Computed values

MoTe8Zr in P422, tetragonal
functional: LDA
remark: doubtful: it includes the strain energy of another functional's geometry
formation energy: -0.34 eV per atom

CaF2-type platinum dialuminide
functional: PBE
formation energy: -0.89 eV per atom
measured: formation enthalpy -252 kJ/mol (quoted from the de Boer and Pretorius compilations)

H4NiZn2 in Cmmm, orthorhombic
functional: PET-OMat-S (machine-learned potential)
formation energy: 0.14 eV per atom

Heusler MnNi2Sn in Fm-3m, cubic
functional: PBEsol
formation energy: -0.17 eV per atom
measured: formation enthalpy -118.8 kJ/mol, or -0.3078 eV/atom (298 K, direct reaction calorimetry)

NiPtSi in F-43m, cubic
functional: PBEsol
formation energy: -0.22 eV per atom

Sc4CrB3 in P63/mmc
functional: PBE
formation energy: 0.25 eV per atom

AlBiMn2 in Pmn21, orthorhombic
functional: PBEsol
remark: doubtful: it includes the strain energy of another functional's geometry
formation energy: 0.25 eV per atom

Al3As4In2Sb in Cm, monoclinic
functional: PBE
formation energy: -0.32 eV per atom

AgF6SrV in P-31c, trigonal
functional: PBE+U
formation energy: -3.12 eV per atom

MoSe4Ti in Imma, orthorhombic
functional: PET-MAD-S 1.6 (machine-learned potential)
formation energy: -0.83 eV per atom

HfSi4W2Zr in Pm, monoclinic
functional: PBEsol
formation energy: -0.46 eV per atom

Se4SnW in P2/m, monoclinic
functional: rSCAN
remark: doubtful: it includes the strain energy of another functional's geometry
formation energy: -0.31 eV per atom

MoPZr in P-62m, hexagonal
functional: optB88-vdW
remark: doubtful: it includes the strain energy of another functional's geometry
formation energy: -0.97 eV per atom

C2SiTi in P3m1, trigonal
functional: PBE
formation energy: -0.18 eV per atom

Hf2Pt2S7Se in Cm, monoclinic
functional: PBEsol
formation energy: -0.98 eV per atom

H2KNaSe2 in Pm, monoclinic
functional: PBE
formation energy: -0.62 eV per atom

Ruddlesden–Popper Li2O7SrTa2 in I4/mmm, tetragonal
functional: r²SCAN
remark: doubtful: it includes the strain energy of another functional's geometry
formation energy: -3.08 eV per atom

O3Pb2Zn in P4mm, tetragonal
functional: rev-vdW-DF2
formation energy: -1.20 eV per atom

Hg2SnSe2Te in I4/mmm
functional: LDA
formation energy: -0.16 eV per atom

B2CoPd3 in Fmm2, orthorhombic
functional: PBE
formation energy: 0.00 eV per atom

M'-yttrium tantalate in P2/c, monoclinic, relaxed from P2/c
functional: RPBE
remark: doubtful: it includes the strain energy of another functional's geometry
formation energy: -3.09 eV per atom
measured: formation enthalpy -2067 kJ/mol (M' monoclinic, powder, 298 K, oxide melt solution calorimetry with literature oxide enthalpies)

ordered W0.25Mo0.75Te2 in Imm2, orthorhombic
functional: LAK
remark: doubtful: it includes the strain energy of another functional's geometry
formation energy: -0.15 eV per atom

ZrMo2Nb2N5 in Imm2
functional: PBE
formation energy: -0.77 eV per atom

HgMgNaNd in F-43m, cubic
functional: PBEsol
remark: not the ground state
formation energy: -0.13 eV per atom